Calculations on cubic ZrCu$_{2}$Zn (Fm$\bar{3}$m) with vdW-DF-C09 (remark: without LO-TO splitting) yield a highest Γ-point phonon frequency of 240 cm⁻¹.

Calculations on orthorhombic CsAuCuTe$_{2}$ (Cmme) with HSE06 hybrid DFT (remark: doubtful: it relaxed to a cell whose proportions differ from the given one's by over 8%; without LO-TO splitting) yield a highest Γ-point phonon frequency of 194 cm⁻¹.

With DFT (PBEsol), we obtain for hexagonal ScHf$_{5}$ (P$\bar{6}$2m) (remark: without LO-TO splitting) a highest Γ-point phonon frequency of 211 cm⁻¹.

With HISS, we obtain for ZnAlGaSe2STe (P1) (remark: without LO-TO splitting) a highest Γ-point phonon frequency of 417 cm⁻¹.

Calculations on KTaO3 (Pm-3m) (-2% uniaxial strain along [111]) with r2SCAN meta-GGA (remark: without LO-TO splitting) yield a highest Γ-point phonon frequency of 550 cm⁻¹. When unstrained KTaO3 (Pm-3m) is measured, the highest zone-centre phonon is 546 cm⁻¹ (single crystal, 300 K, hyper-Raman scattering).

With MACE-MPA-0+D3(BJ) (machine-learned potential), we obtain for rhombohedral CdZn$_{4}$S$_{2}$Se$_{3}$ (R3m) (remark: without LO-TO splitting) a highest Γ-point phonon frequency of 330 cm⁻¹.

Calculations on BiO2 (C2/c) (-2.4% uniaxial strain along [100]) with DFT (PBEsol) (remark: without LO-TO splitting) yield a highest Γ-point phonon frequency of 652 cm⁻¹.

With optPBE-vdW, we obtain for Pt2AuAl (P4/mmm) (remark: without LO-TO splitting) a highest Γ-point phonon frequency of 186 cm⁻¹.